Calculations on ordered KLiSe0.5Te0.5 in P4mm with DFT-r2SCAN yield a formation energy per atom of -1.34 eV per atom. Calculations on bismuthinite (bismuth(III) sulfide) in Pnma ((100) in-plane biaxial strain of +1.5%) with HSE06+D3(BJ) yield a cell volume per atom of 24.0 A^3/atom. In experiments on unstrained Bi2S3 (Pnma), the volume is 24.91 Å³/atom (diffraction). With revTPSS, we obtain for SnGe6Si in P3m1 (at 1 GPa) a cell volume per atom of 23.8 A^3/atom. Calculations on Cu2I4Zn in I-42m (uniaxial strain ε = -1% along [100]) with DD-RSH-CAM yield a computed VBM–CBM gap of 4.14 eV. In experiments on Cu2I4Zn (I-42m), the band gap is 3.1 eV (film, optical absorption). Calculations on ZrZnInAl in Pmmm with DFT-HSE06 yield a formation energy per atom of -0.42 eV per atom. Calculations on barium hexafluoroiridate(IV) (BaIrF6) in R-3m ((11-20) in-plane biaxial strain of +1.5%) with AM05+SOC (remark: doubtful: the run may have ended in a false, metastable or unconverged electronic or spin state) yield a computed VBM–CBM gap of 0.00 eV. With HSE12+SOC, we obtain for BaNbO6Ta in Cm a computed VBM–CBM gap of 5.64 eV. With PET-OMat-S (machine-learned potential), we obtain for GeSi2 in Imma a cell volume per atom of 21.4 A^3/atom.